Computed values

Task: estimate the HSE06 hybrid DFT result for the point defect Pd_Ti in geikielite (magnesium metatitanate) in R-3 (1 in 8).
Answer: unit-cell parameter a 5.049 Å, unit-cell parameter c 13.88 Å, ⟨d⟩ from the doped site to its 6 NNs 1.993 Å and change in cell volume per atom 0.288 %

Task: estimate the r2SCAN meta-GGA result for the point defect Au_Ni (site 2 of 2) in monoclinic Ni3GeS2Se2 in C2 (1 in 12).
Answer: unit-cell parameter a 11.86 Å, lattice parameter b 5.260 Å, unit-cell parameter c 5.263 Å, ⟨d⟩ from the doped site to its 4 NNs 2.517 Å and change in cell volume per atom 2.068 %

Task: estimate the r2SCAN meta-GGA result for the point defect I_Te in rhombohedral BaAg3Te3 in R-3 (1 in 12).
Answer: unit-cell parameter a 8.037 Å, unit-cell parameter c 24.30 Å and change in cell volume per atom 1.683 %

Q: What does r2SCAN meta-GGA give for Hf substituting for V (6-fold site) in NbV2 in P63/mmc (1 in 24)?
A: The unit-cell parameter a is 5.092 Å, the unit-cell parameter c is 8.165 Å, the ⟨d⟩ from the doped site to its 6 NNs is 2.624 Å and the change in cell volume per atom is 1.378 %.

Q: What does r2SCAN meta-GGA give for In7P4As3 in R3m?
A: The unit-cell parameter a is 4.236 Å and the unit-cell parameter c is 72.67 Å.

Task: estimate the r2SCAN meta-GGA result for rhombohedral Ni3Cu3Al2 in R3m.
Answer: unit-cell parameter a 4.018 Å and unit-cell parameter c 19.73 Å

Task: estimate the r2SCAN meta-GGA result for orthorhombic RuAl6 in Cmcm.
Answer: unit-cell parameter a 7.456 Å, lattice parameter b 6.509 Å and unit-cell parameter c 8.955 Å
Experimentally, RuAl6 (Cmcm) has a = 7.485, b = 6.557, c = 8.971 Å (295 K, powder X-ray diffraction, on the paper's own axes).

Q: What does r2SCAN meta-GGA give for MgTiNi in P4/nmm?
A: The unit-cell parameter a is 3.006 Å and the unit-cell parameter c is 10.37 Å.